Simulation summary

crystal & space group & system & experiment & functional & remark & ω_max(Γ) [cm⁻¹] \\
\hline
In7As2Sb5 & R3m & ε_[11-20] = -1.5%, uniaxial & - & PET-MAD-S 1.6 (machine-learned potential) & without LO-TO splitting & 212 \\
ScAuO2 & R-3m & - & - & MACE-MPA-0+D3(BJ) (machine-learned potential) & without LO-TO splitting & 583 \\
Rb2CdF2I2 & I4/mmm & -1.5% (001) biaxial strain, out-of-plane dimension fixed & - & r²SCAN & without LO-TO splitting & 229 \\
SrCdO2 & Pnma & - & - & r²SCAN & without LO-TO splitting & 542 \\
Cu2CdSnS2Se2 & C2 & - & - & r²SCAN & without LO-TO splitting & 324 \\
Cs2ZnGeTe4 & I-42m & - & - & PET-OMat-S (machine-learned potential) & without LO-TO splitting & 222 \\
bismuth tungstate & Aea2 & - & Bi2WO6 (orthorhombic Aurivillius, Pca21): highest zone-centre phonon 816 cm⁻¹ (powder, 300 K, Raman) & r²SCAN & without LO-TO splitting & 990 \\
LaHgHfP3 & P21/m & - & - & PBEsol & without LO-TO splitting & 351 \\
In3Ga2P2Sb3 & R3m & - & - & LDA & without LO-TO splitting & 320 \\
LaAuGe2 & R-3m & - & - & PET-OMat-S (machine-learned potential) & without LO-TO splitting & 176 \\
Cs2GeCl5Br & I4mm & ε_[110] = -0.8%, uniaxial & - & r²SCAN & without LO-TO splitting & 297 \\
Ba2ZnF6 & P-3m1 & ε_[0001] = +1.5%, uniaxial & - & PBEsol & without LO-TO splitting & 444 \\
MgIrCuGa & F-43m & - & - & rVV10+SOC & without LO-TO splitting & 296 \\
VMo2W3 & P4/mmm & lattice fixed to that of VNb2W3 & - & PBEsol & without LO-TO splitting & 299 \\
RbNa2Sc3Se6 & Cm & - & - & PET-OMat-S (machine-learned potential) & without LO-TO splitting & 276 \\
Cs2SeI4 & I4/mmm & -1.2% biaxial strain in the (001) plane & - & optB88-vdW & without LO-TO splitting & 144 \\